DFT results

Q: What does LAK give for spinel-type potassium cadmium cyanide?
A: The elastic tensor component C33 is 26.8 GPa, the elastic tensor component C44 is 1.0 GPa and the elastic tensor component C66 is 1.0 GPa.

Task: estimate the PBEsol result for cubic tricobalt tetraoxide.
Answer: elastic tensor component C33 333 GPa, elastic tensor component C44 87.4 GPa and elastic tensor component C66 87.4 GPa

Measurements on Ta (Im-3m) find a C44 of 82.5 GPa (at 25 °C, by ultrasonic pulse superposition, on a single crystal).
Q: What does r2SCAN give for body-centered cubic elemental tantalum?
A: The elastic tensor component C33 is 269 GPa, the elastic tensor component C44 is 76.2 GPa and the elastic tensor component C66 is 76.2 GPa.

Q: What does rVV10 give for hexagonal Ti₂AlN (P6₃/mmc)?
A: The elastic tensor component C33 is 290 GPa, the elastic tensor component C44 is 127 GPa and the elastic tensor component C66 is 120 GPa.

Q: What does LAK give for smithsonite (ZnCO3) (R-3c)?
A: The elastic tensor component C33 is 173 GPa, the elastic tensor component C44 is 45.6 GPa and the elastic tensor component C66 is 72.2 GPa.

In experiments on YMg (Pm-3m), the C44 is 39 GPa.
Q: What does SCAN give for B2 YMg (Pm3̄m)?
A: The elastic tensor component C33 is 59.8 GPa, the elastic tensor component C44 is 44.2 GPa and the elastic tensor component C66 is 44.2 GPa.

Q: What does r²SCANh give for monoclinic niobium triselenide (P2₁/m) (remark: perhaps far from converged in the k-mesh)?
A: The elastic tensor component C33 is 71.9 GPa, the elastic tensor component C44 is 32.2 GPa and the elastic tensor component C66 is 12.5 GPa.

In experiments on BaF2 (Fm-3m), the C44 is 26 GPa (300 K).
Q: What does AM05 give for frankdicksonite (barium difluoride)?
A: The elastic tensor component C33 is 91.1 GPa, the elastic tensor component C44 is 24.5 GPa and the elastic tensor component C66 is 24.5 GPa.

Experiment gives TiCo (Pm-3m) a C44 of 68 GPa (rectangular parallelepiped resonance).
Q: What does HSE06+D3 give for B2 TiCo (Pm-3m)?
A: The elastic tensor component C33 is 303 GPa, the elastic tensor component C44 is 128 GPa and the elastic tensor component C66 is 128 GPa.

Q: What does PBE+D3 give for LiLuF4 (I41/a)?
A: The elastic tensor component C33 is 165 GPa, the elastic tensor component C44 is 39.1 GPa and the elastic tensor component C66 is 23.3 GPa.

Q: What does revTPSS give for Ti₃GeC₂ MAX phase?
A: The elastic tensor component C33 is 349 GPa, the elastic tensor component C44 is 148 GPa and the elastic tensor component C66 is 140 GPa.

As measured, V (Im-3m) has a C44 of 42.6 GPa (bcc, 298 K).
Task: estimate the PBE+D3 result for body-centered cubic vanadium metal.
Answer: elastic tensor component C33 297 GPa, elastic tensor component C44 24.4 GPa and elastic tensor component C66 24.4 GPa

Q: What does r²SCAN+D4 give for Mn2Al3Si3O11(OH)3 (P21/m)?
A: The elastic tensor component C33 is 289 GPa, the elastic tensor component C44 is 68.3 GPa and the elastic tensor component C66 is 94.0 GPa.

Q: What does PBE0 give for chalcopyrite zinc tin diarsenide (I4̄2d)?
A: The elastic tensor component C33 is 96.5 GPa, the elastic tensor component C44 is 47.1 GPa and the elastic tensor component C66 is 46.8 GPa.

Q: What does HSEsol give for hP12-tungsten diboride (P6₃/mmc)?
A: The elastic tensor component C33 is 797 GPa, the elastic tensor component C44 is 262 GPa and the elastic tensor component C66 is 252 GPa.

Task: estimate the r²SCAN0 result for monoclinic europium orthophosphate (P2₁/c).
Answer: elastic tensor component C33 210 GPa, elastic tensor component C44 63.4 GPa and elastic tensor component C66 59.0 GPa

As measured, Fe2O3 (R-3c) has a C33 of 299.2 GPa (single crystal, 298 K, ultrasonic), a C44 of 85 GPa (hematite, single crystal) and a C66 of 93.5 GPa (hematite, single crystal).
Q: What does r²SCANh give for alpha-Fe2O3 (R-3c)?
A: The elastic tensor component C33 is 330 GPa, the elastic tensor component C44 is 89.3 GPa and the elastic tensor component C66 is 97.9 GPa.

Q: What does rVV10 give for orthorhombic chromium(III) oxide chloride (Pmmn)?
A: The elastic tensor component C33 is 38.9 GPa, the elastic tensor component C44 is 15.9 GPa and the elastic tensor component C66 is 45.9 GPa.

In experiments on Ca (Fm-3m), the C44 is 14 GPa (single crystal).
Task: estimate the OFR2 result for alpha-calcium metal.
Answer: elastic tensor component C33 24.4 GPa, elastic tensor component C44 17.5 GPa and elastic tensor component C66 17.5 GPa

Task: estimate the r²SCAN+D4 result for tetragonal terbium(III) phosphate (I4₁/amd).
Answer: elastic tensor component C33 386 GPa, elastic tensor component C44 76.3 GPa and elastic tensor component C66 16.0 GPa

Q: What does PBE+D3 give for galenobismutite (PbBi₂S₄)?
A: The elastic tensor component C33 is 88.6 GPa, the elastic tensor component C44 is 38.9 GPa and the elastic tensor component C66 is 26.8 GPa.

Measurements on Sr(NO3)2 (Pa-3) find a C44 of 15.9 GPa (293 K, ultrasonic).
Q: What does revTPSS give for cubic strontium dinitrate (Pa3̄)?
A: The elastic tensor component C33 is 40.7 GPa, the elastic tensor component C44 is 16.9 GPa and the elastic tensor component C66 is 16.9 GPa.

Q: What does revPBE+D3 give for chalcopyrite CGSe (I4̄2d)?
A: The elastic tensor component C33 is 93.2 GPa, the elastic tensor component C44 is 40.1 GPa and the elastic tensor component C66 is 41.0 GPa.

Experiment gives PbTe (Fm-3m) a C44 of 13 GPa (altaite, 298 K).
Q: What does PBEsol give for rocksalt lead monotelluride?
A: The elastic tensor component C33 is 126 GPa, the elastic tensor component C44 is 14.9 GPa and the elastic tensor component C66 is 14.9 GPa.